monoclinic Mn<sub>2</sub>CoNb<sub>2</sub>O<sub>8</sub> [C2/c, No. 15] | r²SCAN | largest spin moment on one atom: 4.460 μB
BaCaTiZrO6 [F-43m] | r²SCAN | energy of formation: -3.48 eV per atom
tetragonal SnWO<sub>5</sub> [I4mm, No. 107] | SCAN | volume: 18.4 Å³ per atom
tetragonal Ni<sub>6</sub>GaAl [P4/mmm, No. 123] | PBEsol | volume: 10.9 Å³ per atom
19H-carborundum [P3m1, No. 156], +0.5% (10-10) biaxial strain | SevenNet-0 (machine-learned potential) | volume: 10.6 Å³ per atom [experiment: unstrained SiC (P3m1): volume = 10.34 Å³/atom (diffraction)]
Rh6B2Sn5 [P-62m] | PBEsol+SOC | density of states within about 0.4 eV of the Fermi level: 0.311 states/eV per atom
FePt2Ni [P4/mmm] | revPBE | density of states within about 0.2 eV of the Fermi level: 0.809 states/eV per atom | spin polarisation near the Fermi level: -52.50 % | largest spin moment on one atom: 3.249 μB
cubic nickel diselenide (NiSe<sub>2</sub>) [Pa-3, No. 205], +3% (111) biaxial strain | PBEsol | volume: 17.1 Å³ per atom [experiment: unstrained NiSe2 (Pa-3): volume = 17.65 Å³/atom (diffraction)]
orthorhombic NbVTi<sub>2</sub>Si<sub>4</sub> [Pmmm, No. 47] | PET-MAD-S 1.6 (machine-learned potential) | volume: 14.3 Å³ per atom
rhombohedral In<sub>3</sub>AlO<sub>6</sub> [R3, No. 146] | PBE (remark: doubtful) | hole mass (harmonic mean over directions): 2.951 m_e
orthorhombic SbGaB<sub>2</sub>N<sub>4</sub> [Amm2, No. 38] | PBEsol | density: 5.712 g/cm³ | mean distance to the nearest neighbour: 1.696 Å | lattice constant a: 2.808 Å | lattice constant b: 5.984 Å | lattice constant c: 9.311 Å | mean distance from the Sb site to its 4 nearest neighbours: 2.196 Å
Hf3NbO8 [Amm2], -3% uniaxial strain along [010] | PBE (remark: doubtful: the average over energy may be far from the value at the Fermi level itself, and can even change the other way) | density of states within about 0.4 eV of the Fermi level: 0.309 states/eV per atom
rhombohedral PbSiPAs [R3m, No. 160], under 2 GPa | rev-vdW-DF2 (remark: doubtful) | density of states within about 0.2 eV of the Fermi level: 0.289 states/eV per atom
Al6Te3SeS2, sheet | LDA (remark: doubtful) | electron affinity: 4.10 eV
hexagonal boron nitride (BN) [P-6m2, No. 187], under uniaxial strain of -1% in the [11-20] direction | LDA (remark: without LO-TO splitting) | top optical phonon: 1449 cm⁻¹ [experiment: unstrained BN (hexagonal, AA' stacking, P63/mmc): highest zone-centre phonon = 1367 cm⁻¹ (infrared spectroscopy)]
zinc-blende GaP [F-43m] | SevenNet-0 (machine-learned potential) | volume: 20.9 Å³ per atom [experiment: volume = 20.24 Å³/atom (diffraction)]
monoclinic PtNiRu<sub>2</sub> [C2/m, No. 12] | PBEsol | mean distance from the Ru site to its 12 nearest neighbours: 2.646 Å
GeSi9 [I-4m2] | PBEsol | energy of formation: 0.00 eV per atom
orthorhombic CoPdGeSi [Pmn2<sub>1</sub>, No. 31] | PBE | density of states within about 0.2 eV of the Fermi level: 0.338 states/eV per atom
Sc2InGaS6 [P-6m2] | PBEsol | density: 3.590 g/cm³ | mean distance to the nearest neighbour: 2.484 Å | lattice constant a: 4.069 Å | lattice constant c: 15.06 Å | mean distance from the S site to its first shell of neighbours: 2.514 Å
wurtzite H<sub>4</sub>NF, +1% (0001) biaxial strain | r²SCAN | lowest optical phonon at the zone centre (negative if imaginary): 57.59 cm⁻¹ | mean electronic relative permittivity: 1.738 | long-wavelength refractive index (mean over directions): 1.318 | birefringence (extraordinary less ordinary index): 0.001 [experiment: unstrained H4NF (solid, P63mc): refractive index = 1.312 (long-wavelength limit, n infinity)]
rhombohedral AuRuC<sub>2</sub>O<sub>6</sub> [R-3, No. 148] | PBE | volume: 11.5 Å³ per atom
Li2GeO3 [Cmc21], -2.4% biaxial strain in the (001) plane | PBEsol | volume: 10.3 Å³ per atom [experiment: unstrained Li2GeO3 (Cmc21): volume = 10.66 Å³/atom (diffraction)]
orthorhombic Cs<sub>2</sub>Ca<sub>2</sub>Cl<sub>5</sub>Br [Cmmm, No. 65] | r²SCAN (remark: doubtful) | hole mass (harmonic mean over directions): 1.737 m_e
tetragonal bismuth oxyselenide (Bi<sub>2</sub>O<sub>2</sub>Se) [I4/mmm, No. 139], +2.4% (110) biaxial strain | LDA | computed band gap: 0.34 eV
orthorhombic Ta<sub>2</sub>NbPO<sub>10</sub> [Amm2, No. 38] | PET-MAD-S 1.6 (machine-learned potential) | lowest optical phonon at the zone centre (negative if imaginary): -360.1 cm⁻¹
tetragonal BaCaTi<sub>2</sub>O<sub>6</sub> [P4mm, No. 99] | RPBE (remark: doubtful) | hole mass (harmonic mean over directions): 1.600 m_e
monoclinic Fe<sub>3</sub>Li<sub>3</sub>Se<sub>4</sub> [Cm, No. 8], -4.5% (001) biaxial strain | PBEsol | volume: 17.1 Å³ per atom
Bi3SbS3Te3, sheet, +2% biaxial strain in its plane | HSE06@PBE (remark: doubtful) | electron affinity: 5.00 eV
AgSn2 [Fm-3m] | revPBE (remark: without LO-TO splitting) | top optical phonon: 117 cm⁻¹
trigonal RuRhCo<sub>8</sub> [P3m1, No. 156], under uniaxial strain of -1% in the [11-20] direction | PBE | density of states within about 0.2 eV of the Fermi level: 1.030 states/eV per atom | spin polarisation near the Fermi level: -37.01 % | largest spin moment on one atom: 1.736 μB | energy relative to the unstrained cell: 1.209 meV/atom | uniaxial stress, positive in tension: -3.132 GPa
NiAs-type BaO [P63/mmc], -1% biaxial strain in the (0001) plane | PBE | lowest optical phonon at the zone centre (negative if imaginary): 77.12 cm⁻¹ | mean electronic relative permittivity: 4.517 | long-wavelength refractive index (mean over directions): 2.125 | birefringence (extraordinary less ordinary index): 0.067 [experiment: unstrained BaO (Fm-3m): refractive index = 1.98 (at 589 nm, made by fusion); unstrained BaO (rocksalt, Fm-3m): electronic permittivity = 3.83]